rev-vdW-DF2 predicts that CH3C(CH3)NCCHN adsorbed on Al/Co-terminated CoAl(110) has a shortest adsorbate-to-substrate N–Co bond distance of 1.93 angstrom, a shortest adsorbate-to-substrate C–Al bond distance of 2.01 angstrom, a shortest adsorbate-to-substrate C–Co bond distance of 2.00 angstrom, a shortest adsorbate-to-substrate N–Al bond distance of 1.88 angstrom, a longest carbon-carbon bond length in the adsorbate of 1.50 angstrom and a maximum C-N bond length within the adsorbate of 1.41 angstrom.
RPBE on rescaled r²SCAN geometries gives OsAl [Pm-3m, #221] an E_form of -0.39 eV atom⁻¹. Experimentally, OsAl (Pm-3m) has a formation enthalpy of -77 kJ/mol (powder, direct synthesis calorimetry).
DFT-HSE06 gives a V_{In} center in bixbyite In2O3 [Ia-3, #206] (q = -2, S = 1/2, 6-fold coordinated In site with a mean O–In distance of 2.19 Å, approximate C1 symmetry) (remark: this charge is never the stable one) a net spin magnetization summed over all In sites of -0.02 electrons and a net spin magnetization summed over all O sites of 1.02 electrons.
HSE06 on r²SCAN+rVV10 geometries gives ytterbium-doped tetragonal HfO2 (space group P42/nmc) with Yb on 12.5% of its cation sites and compensating vacancies on 3.12% of its O sites (zero external stress, random alloy modelled by one Hf28Yb4O62 SQS) (remark: not checked against measurements; the tetragonal cell is distorted, and is tetragonal only on average; 4f levels left out) a theoretical band gap Eg (counting any defect levels) of 5.96 eV.
r²SCAN+rVV10 gives polar orthorhombic (Pca21) HfO2 with Sm on 6.25% of the cation sites and compensating vacancies on 1.56% of the O sites (zero external stress, random alloy modelled by one Hf30Sm2O63 SQS) (remark: not checked against measurements) a Hill-averaged bulk modulus of 215 GPa and an arithmetic mean of the Voigt and Reuss shear moduli of 109 GPa.
ωB97M-V//r²SCAN+rVV10 predicts that the reaction N-H* + MoO2Cl2 → N-MoO2Cl* + HCl at a full inhibitor layer of methanesulfonic acid (bound by MeSO3H + NH2* → CH3SO3* + NH3; 3.4 per nm²) on a-Si3N4 with 4.3 NH2/nm² and 4.3 NH/nm² (A = 1.16 nm² per cell) (remark: not checked against measurements; its edge-sharing tetrahedra may be unusually reactive; one patch of a glass that a learned potential made; the slab has a lower form) has a ΔE‡ relative to the separated reactants of 0.94 eV, a transition-state energy relative to the adsorbed state of 1.80 eV, an energy of the adsorbed products relative to the separated reactants of -0.07 eV and a reaction energy from the separated reactants to the separated products of 0.22 eV.
r²SCAN on r²SCAN+rVV10 geometries gives an N atom (bonded to H, N and C, and to Mo of the surface) of intact adsorbed 1,2,4-triazole on clean Mo(110) (surface concentration Γ = 0.89 nm⁻²) a Bader atomic charge q(N) in the electronic ground state of -0.85 e, a Bader atomic charge q(N) in the core-hole final state, hole charge counted of -0.95 e and a Bader electrons gained by the adsorbate upon core-hole creation (overestimates the charge transfer) of 0.70.
PBEsol ΔSCF on HSE06 geometries gives a Ge atom (bonded to 1 O at 1.76 Å and 3 Ge at 2.46 to 2.48 Å; 0.6 Å into the Ge from the interface) in a stack of HfO2 on Ge(001) (remark: atoms' shifts narrowly missed their lab check; one small model of the interface) a ΔBE(Ge 2p) vs. the mean in the Ge interior of 0.10 eV, an initial-state (IS) term of the Ge 2p core-level shift (CLS) with the mean line inside the Ge taken as zero of -0.14 eV and a final-state part of the Ge 2p CLS (vs. Ge interior mean) of 0.24 eV.
transition-state theory on PBEsol predicts that a lone rhodium adatom at an A step on Rh(111) whose edge has manganese in every second site (remark: the same calculation in r2SCAN+rVV10 missed its lab check on barriers; the adatom is metastable, as it's lower once it enters or rearranges the surface; the added element's arrangement is assumed) has a terrace hopping rate per path at 25 °C of 1.7e+09 s⁻¹, a terrace hopping rate per path at 100 °C of 7.2e+09 s⁻¹, a terrace hopping rate per path at 250 °C of 3.7e+10 s⁻¹ and a terrace hopping rate per path at 400 °C of 9.1e+10 s⁻¹.
optB88-vdW//rev-vdW-DF2 gives Ta((CH3)3CN) adspecies on the Si-terminated (10-12) surface of TaSi2 (remark: the same calculation in rev-vdW-DF2 missed its lab check) an energy of formation from Ta(s), CH4(g), NH3(g) and H2(g) of 1.73 eV.
HSE06 ΔSCF on r²SCAN geometries gives P on Si's site next to interstitial O in alpha-quartz SiO2 [P3221] (charge +1, atom: Si with 4 O at 1.60 to 1.69 Å, 3.1 Å from the defect) (remark: such values missed their lab check; the frozen core may make Si's shifts 10 to 20% too large) a Si 2p core-level shift relative to the perfect crystal of 1.41 eV.
ωB97M-V/C-PCM//B3LYP-D4 gives Si–O bond cleavage in Si(OH)3-OSiH3 (SiO2 cluster model) by HF with acetic acid in aqueous solution (associative reaction path, 1 M etchant as a preformed complex, 3 added explicit waters) (remark: this method missed its lab check; the change with temperature is unreliable) a base-10 logarithm of the per-bond Eyring rate in s⁻¹ at 80 °C and a pre-associated etchant concentration of 1 mol L⁻¹ of 3.1.
LAK on r²SCAN geometries gives an O atom (neighbours Ga at 1.92 Å (which has 5 O), Ga at 1.96 Å (3 O), Ga at 2.03 Å (5 O), Ga at 2.10 Å (5 O); 3.53 Å from the defect) at an O vacancy (charge 0; the missing O was bonded to 3 Ga; nearest metals Ga at 1.2 Å, Ga at 1.9 Å, Ga at 2.5 Å, Ga at 3.3 Å and Ga at 3.4 Å) in Ga2O3 in the amorphous state (remark: such values missed their lab check; a learned potential made the glass; includes a lasting rearrangement of the glass) a C_Q (e²qQ/h) of ¹⁷O of -3.76 MHz and an EFG asymmetry parameter η of 0.87.
optB88-vdW//rev-vdW-DF2 predicts that the cleavage of chain-like *C6 into *CCCC and *C2 on the (10-15) facet of Ru (chain-C6: a chain of bare carbon atoms) (remark: not checked against measurements) has a ΔEr (each adsorbed species calculated separately) of -0.74 eV.
DFT-r2SCAN predicts that the (C_{i} + C_{i}) complex in Si-I (charge -1, C2h symmetry, local vibrational mode: the 4th highest of 5) has a harmonic wavenumber of 712 cm-1, a harmonic wavenumber for ¹²C → ¹³C isotopic substitution at both C sites of the defect of 693 cm-1 and a harmonic wavenumber for ²⁸Si → ³⁰Si substitution at a site 1.81 Å from the C atom of the defect of 708 cm-1.
DFT-r2SCAN predicts that vacancy-mediated Ni diffusion in RuAl [Pm-3m, #221] (on the Al sublattice, in a pair with one Al vacancy) has a Bader charge of Ni in the lowest-energy configuration of 0.05 e, a magnetic moment of the nickel atom in the minimum-energy configuration of 0.02 Bohr magnetons, a ΔV_rel (ground state) of -3.1 Å3, a shortest Ni–Ru interatomic distance in the most stable configuration of 2.53 angstrom and a shortest Ni–Al interatomic distance in the most stable configuration of 2.98 angstrom.
scalar-relativistic MP2 gives a pair of neutral Te and Pb atoms in vacuum (ΔE = E_pair − ΣE_atom, lowest electronic state identified) (remark: not checked against measurements) a V(r = 0.9 Å) of 592.5 eV, a V(r = 1 Å) of 375.1 eV and a V(r = 1.1 Å) of 239.1 eV.
scalar-relativistic PBE0 predicts that a pair of neutral Tc and Lu atoms in vacuum (head-on approach along the lowest potential curve found, at the stated c.m. energy) (remark: not checked against measurements) has an apsis of the collision at 1000 eV of 0.702 angstrom and an apsis of the collision at 3000 eV of 0.520 angstrom.
LDA on r²SCAN+rVV10 geometries predicts that a wurtzite AlN(0001) film sandwiched between Al-terminated CoAl(001) electrodes under short-circuit conditions (tFE = 8 cation layers, CoAl (CsCl type) strained to match the FE, single domain, abrupt metal/FE interfaces) (remark: the same calculation in HSE06 missed its lab check) has an electron barrier height for polarization directed away from the interface of 1.45 eV, an electron injection barrier at the electrode to which the polarization points of 2.48 eV, an EF − EV at the interface that the polarisation points away from of 2.90 eV and a hole barrier height for polarization directed toward the interface of 1.87 eV.
scalar-relativistic r²SCAN gives an isolated pair of neutral Mn and Zn atoms (lowest electronic state found) an energy spacing of the two most stable electronic configurations identified at an interatomic distance of 0.8 Å of 0.28 eV, an energy spacing of the two most stable electronic configurations identified at an interatomic distance of 0.9 Å of 0.07 eV, an energy spacing of the two most stable electronic configurations identified at an interatomic distance of 1 Å of 0.23 eV, an energy spacing of the two most stable electronic configurations identified at an interatomic distance of 1.1 Å of 0.37 eV, an energy spacing of the two most stable electronic configurations identified at an interatomic distance of 1.2 Å of 0.40 eV and an energy spacing of the two most stable electronic configurations identified at an interatomic distance of 1.3 Å of 0.45 eV.
DFT-r2SCAN predicts that near-interfacial V_O in an amorphous HfO2/InGaZnO4 bilayer, both layers amorphous (site with 1 Ga and 3 In neighbors in amorphous InGaZnO4, 4.1 Å away from interface 2) (remark: one site in one model; one charge is only metastable; the glass itself may hold the carrier; the same calculation in HSE06 missed its lab check) has a +1/0 trap level above the valence band edge of amorphous InGaZnO4 of 1.66 eV.
transition-state theory on RPBE//r²SCAN+rVV10 predicts that the reaction C2H2(g) → C2H2* (addition to dangling bonds; one C atom bonds to each site) at two neighbouring atoms of a step's edge (bare Si and bare Si) on otherwise H-covered 4H-SiC(000-1) with bilayer steps (2.62 nm² cell) (remark: r2SCAN+rVV10 missed its lab check on barriers; a spin crossing wasn't calculated; a structure isn't fully relaxed; its electronic state is in doubt) has a decadic logarithm of the rate per available site in 1/s, from the gas phase over the barrier, at 1 Torr and 1100 °C of 3.3, a decadic logarithm of the rate per available site in 1/s, from the gas phase over the barrier, at 1 Torr and 1350 °C of 3.5 and a decadic logarithm of the rate per available site in 1/s, from the gas phase over the barrier, at 1 Torr and 1600 °C of 3.7.
HSE06 + Boltzmann transport with a constant relaxation time predicts that LuGe2 [Cmcm] (r2SCAN structure, axes c < a < b) (remark: the same calculation in r2SCAN missed its lab check on Hall coefficients for a constant mean free path; so anisotropic that a polycrystal's value can lie far from the mean) has a low-field ordinary Hall constant at 295 K for a field applied along the a direction (positive if hole-like) of 1.17 ×10⁻¹⁰ m³/C, a weak-field ordinary Hall coefficient at 295 K with the magnetic field along the b axis of 0.028 ×10⁻¹⁰ m³/C, a low-field ordinary Hall coeff. (295 K, B ∥ c, n-type negative) of 2.77 ×10⁻¹⁰ m³/C and an ordinary RH at 295 K (low-field limit, directional average, negative if electron-like) of 1.32 ×10⁻¹⁰ m³/C.
r²SCAN+rVV10 gives Sn(NMe2)4 adsorbed on bare cubic TaN(100), distorted (molecular adsorption, coverage 0.65 nm⁻²) (remark: the thin slab distorts; the surface is metastable, as it has a lower form; at best metastable, as a reacted form is lower in r2SCAN+rVV10) a shortest N(adsorbate)-Ta(surface) bond length of 2.30 angstrom, a shortest Sn(adsorbate)-N(surface) bond length of 2.27 angstrom, a shortest H(adsorbate)-Ta(surface) bond length of 2.25 angstrom, a largest change in Sn–N bond distance upon adsorption of 0.178 angstrom, a largest change in C–H bond distance upon adsorption of 0.042 angstrom and a largest change in C–N bond distance upon adsorption of 0.026 angstrom.
optB88-vdW//rev-vdW-DF2 predicts that Si-terminated HfSi(210) (lattice constants b < c < a) with adsorbed CH3CH2CH (remark: the same calculation in rev-vdW-DF2 missed its lab check) has a ΔE_form (ref. CH4(g) and H2(g)) of 1.52 eV.
transition-state theory on optB88-vdW//r²SCAN+rVV10 gives the reaction O-H* + HfCl4 → O-HfCl3* + HCl at a full inhibitor layer of ethanol (bound by EtOH + OH* → C2H5O* + H2O; 5.9 per nm²) on a-HfO2 with a surface OH coverage of 6.7 per nm² (lateral cell area 1.19 nm², under 10 Pa of gas) (remark: not checked against measurements; one patch of a glass that a learned potential made; with estimated vibrations) a log10 k_fwd (k_fwd in s⁻¹, adsorbed reactant) at 250 °C of -3.0.
RPBE-D3//r²SCAN+rVV10 gives Ti(NMe2)4 adsorbed on Si0.5Ge0.5(100)-(2×1), with one Cl on each dimer atom (molecular adsorption, coverage 0.82 nm⁻²) (remark: not checked against measurements; the gap nearly closes, so it's sensitive to the cell and method; one random arrangement of the alloy; at best metastable, as a reacted form is lower in r2SCAN+rVV10) an energy of adsorption, negative when adsorption is favorable of -0.56 eV.
rev-vdW-DF2 gives adsorbed C2H5 on the (0001) surface of cobalt (in-plane cell area 0.85 nm²) (remark: not checked against measurements) an average formation energy per adsorbate at a coverage of 1.2 nm⁻², relative to gas-phase CH4 and H2 of 1.00 eV, an average formation energy per adsorbate at a coverage of 2.4 nm⁻², relative to gas-phase CH4 and H2 of 1.03 eV, an average formation energy per adsorbate at a coverage of 3.5 nm⁻², relative to gas-phase CH4 and H2 of 1.05 eV, an average formation energy per adsorbate at a coverage of 4.7 nm⁻², relative to gas-phase CH4 and H2 of 1.07 eV, an average formation energy per adsorbate at a coverage of 5.9 nm⁻², relative to gas-phase CH4 and H2 of 1.22 eV and an average formation energy per adsorbate at a coverage of 8.2 nm⁻², relative to gas-phase CH4 and H2 of 1.51 eV.
r²SCAN-D4/SMD//B3LYP-D4 with no outer waters predicts that the aqueous equilibrium [Ga(H2O)6]³⁺ + C4H4NO2⁻ ⇌ [Ga(C4H5NO2)(OH)(H2O)4]²⁺ + H2O (ligand, in any protonation state: succinimidate) (remark: the same calculation in ωB97M-V/SMD missed its lab check; the method's mean absolute error on like measurements is 8.8 log units) has a log stability constant (log₁₀ K) at 25 °C of 15.6.
DFT-r2SCAN gives an O atom (bonded to 2 In and 2 Zn; 3.94 Å from the defect) at an O vacancy holding one H (charge -1; as H on metal; the missing O was bonded to 2 In and 2 Zn; nearest metals Zn at 2.1 Å, In at 2.2 Å, In at 2.3 Å, Zn at 2.3 Å and Ga at 3.4 Å) in low-density non-crystalline InGaZnO4 (mass density 5.24 g/cm³) (remark: such values missed their lab check; a learned potential made the glass; it may ionize in a larger cell; metals trap two of the electrons, and in HSE06 such forms are almost never as stable as charge +1) a C_Q (e²qQ/h) of ¹⁷O of 4.64 MHz and an EFG asymmetry parameter η of 0.36.
HSE06 on r²SCAN geometries predicts that SnO2 (P42/mnm) with Cl on 2.08% of the O sites (1.1×10²¹ cm⁻³) (periodic array of neutral dopants, at the undoped r2SCAN lattice, site symmetry mm2, no spin-orbit coupling) (remark: this method missed its lab check; another form is close in energy, and other methods may prefer it) has a theoretical ΔEg (undoped host, same electron density, jellium background) of -0.113 eV, an absorption-edge blueshift for the pristine host with as many added electrons and a uniform compensating background of 1.437 eV, a Drude effective mass of the pure host with as many conduction electrons on a homogeneous positive background of 0.377 m_0 and an unscreened plasma energy Ep of the undoped host with an equal conduction-electron density on a uniform positive background of 2.05 eV.
RPBE//rev-vdW-DF2 predicts that the decomposition of CH3NH2* into CH2NH2* and H* over Si/Ti-terminated TiSi2(131) in the C54 phase (lattice constants ordered a < b < c) has a barrier height from the adsorbed reactant to the transition state of 1.19 eV and a saddle-point energy with respect to the gaseous reactant of 0.14 eV.